First-principles data

Task: estimate the MACE-MPA-0 (machine-learned potential) result for NbSiCSn (No. 31) (remark: doubtful: it relaxed to a cell whose proportions differ from the given one's by over 8%).
Answer: volume 16 Å³ per atom

Task: estimate the PBEsol result for Mg3O2Se (P-3m1).
Answer: volume 13 Å³ per atom

Task: estimate the PET-OMat-S (machine-learned potential) result for Cd2MgZnSeTe3 (Pmm2) (2 + 2 superlattice).
Answer: volume 32 Å³ per atom

Task: estimate the PET-MAD-S 1.6 (machine-learned potential) result for LaYCF (P3m1) (3 + 3 superlattice).
Answer: volume 18 Å³ per atom

Q: What does PBEsol give for In3PAs2 (No. 44)?
A: The volume is 27 Å³ per atom.

Task: estimate the PBEsol result for ordered Mo0.5W0.5O3 (No. 99) (1/1 superlattice).
Answer: volume 14 Å³ per atom

Task: estimate the r2SCAN result for Pt2GeSi (Pmc21).
Answer: volume 16 Å³ per atom

Q: What does LDA give for BAlSbAs (No. 6) (3/3 superlattice)?
A: The volume is 20 Å³ per atom.

Q: What does PBEsol give for aluminum indium gallium phosphide (AlInGaP3) (No. 6) (1/1 superlattice)?
A: The volume is 22 Å³ per atom.

Q: What does PET-OMat-S (machine-learned potential) give for beta-NiS?
A: The volume is 14 Å³ per atom.
Experiment gives it a volume of 14.02 Å³/atom (diffraction).

Task: estimate the PBE+D3(BJ) result for HfZrS2Se2 (Pm).
Answer: volume 23 Å³ per atom

Task: estimate the PBEsol result for ordered Sn0.125Ge0.125Si0.75 (No. 156) (2/2 superlattice).
Answer: volume 22 Å³ per atom

Q: What does MACE-MPA-0 (machine-learned potential) give for CdZnSeS (Pmm2) (1 + 1 superlattice)?
A: The volume is 25 Å³ per atom.

Q: What does PBEsol give for barium cobalt silver arsenide (Ba2CoAgAs2) (No. 25)?
A: The volume is 25 Å³ per atom.

Task: estimate the PBEsol result for Mg2Cu2SnSb (P-4m2) (1 + 1 superlattice).
Answer: volume 19 Å³ per atom

Q: What does PBE give for In3AlAs2P2 (No. 38) (1/1 superlattice)?
A: The volume is 26 Å³ per atom.

Task: estimate the PBEsol result for tantalum tungsten nitride (TaWN) (No. 156) (3/3 superlattice).
Answer: volume 13 Å³ per atom

Q: What does PBEsol give for Nb2CN (No. 129)?
A: The volume is 11 Å³ per atom.

Task: estimate the MACE-MPA-0+D3(BJ) (machine-learned potential) result for Sr2Ca2As2O (No. 139) (1/1 superlattice).
Answer: volume 25 Å³ per atom

Q: What does EAM (force field) give for CoNiCu2 intermetallic (No. 99)?
A: The volume is 11 Å³ per atom.

Task: estimate the PET-OMAD-S+D3(BJ) (machine-learned potential) result for ordered AlSb0.5As0.5 (No. 115) (2/2 superlattice).
Answer: volume 25 Å³ per atom

Q: What does PET-OMat-S (machine-learned potential) give for CoCuAl2 intermetallic (No. 123)?
A: The volume is 12 Å³ per atom.

Task: estimate the PBEsol result for MoWGe2Si2 (No. 65) (1/1 superlattice).
Answer: volume 14 Å³ per atom

Task: estimate the LDA result for copper zinc oxide (CuZnO2) (No. 156).
Answer: volume 11 Å³ per atom